{"compound": "ZnIn2S2Se2", "space_group": "P1", "system": "P substituting for Se (site 2 of 2), 1 in 10", "method": "DFT (r2SCAN)", "total spin moment per cell [μ_B]": 1, "largest on-site spin moment [μ_B]": 0.482}
{"compound": "tetragonal LaY3Ag2", "space_group": "P4/mmm, tetragonal", "system": "Ca dopant on an Y site (CaY) (8-fold site), 1 out of 12", "method": "PET-OMat-S (machine-learned potential)", "ΔE_sub [eV]": 0.0}
{"compound": "L12 Ni3Ge", "method": "BEEF-vdW", "density of states within about 0.4 eV of the Fermi energy [states/eV per atom]": 0.685}
{"compound": "MgNb2Ir3", "space_group": "P4/mmm", "method": "rVV10", "density of states within about 0.2 eV of the Fermi energy [states/eV per atom]": 0.804}
{"compound": "tetragonal Nb2Ru3In", "space_group": "P4/mmm, tetragonal", "system": "neutral vacant In site (VIn), 24-atom host supercell", "method": "BEEF-vdW", "density of states within about 0.4 eV of the Fermi energy [states/eV per atom]": 0.751}
{"compound": "orthorhombic Sr2HfTe4", "space_group": "Pbam, orthorhombic", "system": "(0 1 0) facet, slab thickness = 19.7 Å", "method": "hybrid DFT (HSE06)", "calculated band gap Eg [eV]": 1.3}
{"compound": "orthorhombic NbCoAl", "space_group": "Pnma, orthorhombic", "system": "(1 0 0) facet, slab thickness = 12.1 Å", "method": "hybrid DFT (HSE06)", "density of states within about 0.2 eV of the Fermi energy [states/eV per atom]": 0.573}
{"compound": "ZnHfN2", "space_group": "I-42d", "system": "S substituting for N, 1 in 16", "method": "MACE-MPA-0 (machine-learned potential)", "ΔE_sub [eV]": 0.4}
{"compound": "rhombohedral MgSc2O", "space_group": "R3m, rhombohedral", "system": "(11-20) facet, slab thickness = 6.4 Å", "method": "hybrid DFT (HSE06)", "WF [eV]": 3.2}
{"compound": "monoclinic InGa6P3NSb3", "space_group": "Cm, monoclinic", "method": "DFT (r2SCAN)", "average bond length from P to its 4 closest atoms [angstrom]": 2.426, "average bond length from N to its 4 closest atoms [angstrom]": 2.096}
{"compound": "tetragonal Fe5GaP", "space_group": "P4/mmm, tetragonal", "system": "neutral Fe on the P site (FeP), 28-atom host supercell", "method": "DFT (PBEsol)", "average outward movement of the atoms coordinating the defect site [angstrom]": 0.044, "greatest distance moved by any host atom [angstrom]": 0.096}
{"compound": "trigonal Hf6Si2P", "space_group": "P31m, trigonal", "system": "neutral Si on the P site (SiP), 54-atom host supercell", "method": "DFT (r2SCAN)", "average outward movement of the atoms coordinating the defect site [angstrom]": 0.015, "greatest distance moved by any host atom [angstrom]": 0.028}
{"compound": "tetragonal CaInAs", "space_group": "P4/nmm, tetragonal", "system": "(1 0 0) facet, slab thickness = 12.5 Å", "method": "DFT (r2SCAN)", "density of states within about 0.2 eV of the Fermi energy [states/eV per atom]": 0.287}
{"compound": "orthorhombic Sr3Al2Si2", "space_group": "Immm, orthorhombic", "method": "DFT (PBEsol)", "V/N [Å³ per atom]": 27, "expt.": "volume = 26.64 Å³/atom (diffraction)"}
{"compound": "cubic MnRhCoSi", "space_group": "F-43m, cubic", "system": "(1 1 0) facet, slab thickness = 4.1 Å", "method": "DFT (r2SCAN)", "magnetization M [μB per atom]": 1.4}
{"compound": "CoNi2Al4", "space_group": "C2/m", "system": "(100) surface, 8.8 Å film", "method": "DFT (PBEsol)", "remark": "doubtful: the k-mesh, or the interpolation on it, may be too coarse", "WF [eV]": 4.3}
{"compound": "Rb2CdF4", "space_group": "I4/mmm", "system": "(001) surface, 20.7 Å film", "method": "DFT (PBEsol)", "ionisation energy [eV]": 5.8}
{"compound": "orthorhombic Ca2Pt3AlSi4", "space_group": "C222, orthorhombic", "method": "HSE03", "density of states within about 0.4 eV of the Fermi energy [states/eV per atom]": 0.303}
{"compound": "triclinic CuAg3Zn2Si2S8", "space_group": "P1, triclinic", "method": "DFT (PBEsol)", "conduction-band effective mass [m_e]": 0.20}
{"compound": "orthorhombic La3Pt4Ge2Si2", "space_group": "Immm, orthorhombic", "system": "neutral vacant Pt site (VPt) (4-fold site), 33-atom supercell, elemental reference states", "method": "DFT (PBEsol)", "E_f [eV]": 2.2}
{"compound": "tetragonal Pd5Cu4", "space_group": "I4/mmm, tetragonal", "system": "neutral Cu on the Pd site (CuPd) (next to 6 Cu and 6 Pd), supercell of 27 atoms, under copper-rich conditions", "method": "hybrid DFT (HSE06)", "remark": "doubtful: it includes the strain energy of another functional's geometry", "E_f [eV]": -0.5}
{"compound": "monoclinic AgBS2", "space_group": "P2_1, monoclinic", "method": "PET-OMat-S (machine-learned potential)", "V/N [Å³ per atom]": 20}
{"compound": "monoclinic InGaAl4As6", "space_group": "Cm, monoclinic", "system": "neutral vacant As site (VAs) (site 2 of 6), 36-atom host supercell", "method": "DFT (r2SCAN)", "calculated largest gap near EF [eV]": 0.363, "calculated occupied-unoccupied gap [eV]": 0.000}
{"compound": "tetragonal Nb3MoRu2", "space_group": "P4/mmm, tetragonal", "method": "PET-OMat-S (machine-learned potential)", "remark": "without LO-TO splitting", "highest optical phonon frequency at Γ [1/cm]": 238}